Simulation summary

## ZnCd3S3Se (space group Cm)
Stillinger-Weber (force field) results
cell volume per atom: 24 Å^3/atom

## Mo₃Ru (space group Fm3̄m, #225)
PBE results
cell volume per atom: 15 Å^3/atom

## ordered TiGe₀.₅Si₁.₅ (space group C2, #5)
MACE-MPA-0 (machine-learned potential) results
cell volume per atom: 15 Å^3/atom

## pyrite-type As₂Ni
PW91 results
cell volume per atom: 16 Å^3/atom
experiment: volume 16.01 Å³/atom (diffraction)

## F₆GeKRb (space group P3m1, #156)
PET-MAD-S 1.6 (machine-learned potential) results
cell volume per atom: 15 Å^3/atom

## Ge₃N₄O₂Si (space group P1, #1)
PBE results
cell volume per atom: 14 Å^3/atom

## InGaAl2N4 (space group Cm)
PET-MAD-S 1.6+D3(BJ) (machine-learned potential) results
cell volume per atom: 12 Å^3/atom

## rock-salt SSc (space group Fm3̄m, #225)
CHGNet 0.3.0 (machine-learned potential) results
cell volume per atom: 18 Å^3/atom
experiment: volume 17.23 Å³/atom (diffraction)

## BaO₂Zn (space group P3₁21, #152)
PBEsol results
cell volume per atom: 17 Å^3/atom
experiment: volume 17.00 Å³/atom (diffraction)

## ordered Sn₀.₅Si₀.₅O₂ (space group Immm, #71)
MACE-MPA-0 (machine-learned potential) results
cell volume per atom: 10 Å^3/atom

## Sc2AlGaO6 (space group Cm)
PBE results
cell volume per atom: 11 Å^3/atom

## Pb2ZrTiO6 (space group P4mm)
LDA+U results
cell volume per atom: 13 Å^3/atom